DFT results

[a study of an altermagnet's splitting in HSE06 (with r2SCAN+rVV10's k-mesh correction)] epsilon-FeO(OH) (remark: from a coarse k-mesh): average altermagnetic spin splitting (HSE06) = 0.108 eV
[DFT-PBE] tetragonal Zr3GeO8 in I-42m: calculated density = 5.84 g/cm^3, cohesive energy per atom = 6.91 eV/atom
[DFT-r2SCAN] double perovskite Sr2ScSbO6 in P2_1/c: average volume per atom = 13 A^3/atom
[DFT-HSE06] hexagonal BOF in P6_3: calculated minimum direct band gap = 11.18 eV
[DFT-r2SCAN] trigonal RhGe2Se6 in P-31m: average volume per atom = 22 A^3/atom
[DFT-PBE] orthorhombic EuMnCl4 in Cmcm: maximum local magnetic moment = 6.78 Bohr magnetons, saturation magnetisation μ_0M_s = 0.12 T, energy by which FM order is favored over the best competing order = -26 meV per magnetic atom
[DFT-r2SCAN] tetragonal CeIrAl4Si2 in P4/mmm: formation energy = -0.7 eV/atom
[r2SCAN+rVV10] Rb2BaCrI6 in P-1: calculated energy gap = 0.9 eV
[r2SCAN+U] triclinic Na2Co3F12 in P1: calculated density = 3.54 g/cm^3
[r2SCAN+rVV10] pyrite-type NiSe2: formation energy = -0.3 eV/atom; vs measured: formation enthalpy -109 kJ/mol, or -0.376 eV per atom (give or take 0.044, at 298 K)
[DFT-r2SCAN] hexagonal AgNbO3 in P-62m: calculated energy gap = 2.3 eV; vs measured: AgNbO3 (Pbcm): band gap 2.8 eV (polycrystal, UV-vis absorption)
[DFT-PBE] orthorhombic BaO in Cmcm: calculated density = 5.09 g/cm^3, cohesive energy per atom = 4.93 eV/atom; vs measured: BaO (Fm-3m): cohesive energy 5.0837 eV per atom (0 K); BaO (cubic, Fm-3m): density 5.992 g/cm³ (single crystal, 298 K)